Calculated properties

GGA-PBE run on ordered In0.75Ga0.25Se0.75S0.25, 2D sheet, biaxial strain ε∥ = +1.2% (remark: doubtful) finished: electron affinity = 4.55 eV
PBE+D3(BJ) run on orthorhombic ordered Sn0.5Ge0.5O2 (Cmmm), (001) biaxial strain, ε = +3% finished: energy relative to the unstrained cell = 17.90 meV/atom, mean in-plane stress, positive in tension = 8.415 GPa
LDA run on orthorhombic barium titanium oxide, +3.6% (001) biaxial strain, out-of-plane dimension fixed finished: mean distance to the nearest neighbour = 2.058 Å, shortest distance from Ti to its first shell of neighbours = 1.846 Å, longest distance from Ti to its first shell of neighbours = 2.187 Å
GGA-PBE run on tetragonal Ni4MnCu3 (I4/mmm), (001) biaxial strain, ε = +1.5% finished: density of states within about 0.2 eV of the Fermi level = 0.925 states/eV per atom, spin polarisation near the Fermi level = -28.65 %, largest spin moment on one atom = 3.347 μB, energy relative to the unstrained cell = 1.948 meV/atom, mean in-plane stress, positive in tension = 1.715 GPa
GGA-PBE run on cubic titania (Fm-3m) finished: volume = 9.4 Å³ per atom [experimental value: TiO2 (P42/mnm): volume 10.38 Å³/atom (diffraction)]
BLYP run on L11 PtCu (R-3m), +2% biaxial strain in the (0001) plane, other dimensions held (remark: doubtful) finished: energy relative to the unstrained cell = 12.15 meV/atom
GGA-PBE run on tetragonal La2Bi (I4/mmm), (001) biaxial strain, ε = +0.75% finished: computed band gap = 0.00 eV
r²SCAN run on cubic MgTi2O4 (Fd-3m) finished: lattice constant a = 8.491 Å, density = 3.994 g/cm³, mean distance to the nearest neighbour = 1.984 Å, shortest distance from Ti to its first shell of neighbours = 2.058 Å, longest distance from Ti to its first shell of neighbours = 2.058 Å [experimental value: a = 8.474 Å (spinel, powder), density 4.05 g/cm³ (spinel, pycnometry)]
GGA-PBEsol run on InAl2N3 (Cm), +1% biaxial strain in the (010) plane finished: energy relative to the unstrained cell = 2.515 meV/atom, mean in-plane stress, positive in tension = 3.459 GPa
MACE-MPA-0 (machine-learned potential) run on monoclinic ordered Sc0.75Al0.25N (P2/c) finished: volume = 10.8 Å³ per atom
GGA-PBE run on monoclinic NaAgH2O2 (Pm) finished: density of states within about 0.2 eV of the Fermi level = 0.044 states/eV per atom
GGA-PBEsol run on monoclinic Sb2SeTe2 (C2/m), (001) biaxial strain, ε = +0.5% finished: volume = 29.9 Å³ per atom [experimental value: unstrained Sb2SeTe2 (R-3m): volume 30.32 Å³/atom (302 K, diffraction)]
GGA-PBEsol run on orthorhombic AuGa3 (Amm2), (001) biaxial strain, ε = +3% finished: volume = 18.1 Å³ per atom
PBEsol+D3(BJ) run on orthorhombic AuSn2Sb2 (C222) finished: density of states within about 0.2 eV of the Fermi level = 0.469 states/eV per atom
HSE06@PBE run on tetragonal K3NbO8 (I-42m) finished: computed band gap = 5.11 eV
GGA-PBE run on orthorhombic ordered PbZr0.5Ti0.5O3 (Pmm2), [001]–[100] shear strain: +1.5% finished: computed band gap = 2.45 eV
PET-MAD-S 1.6 (machine-learned potential) run on hexagonal close-packed ruthenium metal, (0001) biaxial strain, ε = +0.75% (remark: without LO-TO splitting) finished: top optical phonon = 230 cm⁻¹
GGA-PBEsol run on rhombohedral GeSn2C2 (R3m) finished: density = 6.536 g/cm³, mean distance to the nearest neighbour = 2.147 Å, lattice constant a = 3.355 Å, lattice constant c = 52.23 Å, mean distance from the Sn site to its first shell of neighbours = 2.509 Å
LDA (VWN) run on hexagonal LiAg3 (P63/mmc) finished: density of states at the Fermi level = 0.319 states/eV per atom
GGA-PBE run on monoclinic Ni2PI (Cm) finished: density of states within about 0.2 eV of the Fermi level = 0.667 states/eV per atom, mean Fermi velocity = 3.616 10⁵ m/s
GGA-PBE run on orthorhombic MgGeO2 (Cmc21) finished: computed band gap = 1.81 eV
GGA-PBEsol run on HgZn2S3 (P3m1), +1% biaxial strain in the (0001) plane finished: volume = 21.5 Å³ per atom
TPSS run on trigonal Ir2TlGe2 (P-3m1) (remark: doubtful: it includes the strain energy of another functional's geometry) finished: energy of formation = 0.09 eV per atom
AM05 run on cubic cadmium(II) sulfide (F-43m), same cell size and shape as CdSe finished: computed smallest direct gap = 0.863 eV [experimental value: unstrained CdS (sphalerite, F-43m): band gap 2.42 eV (298 K)]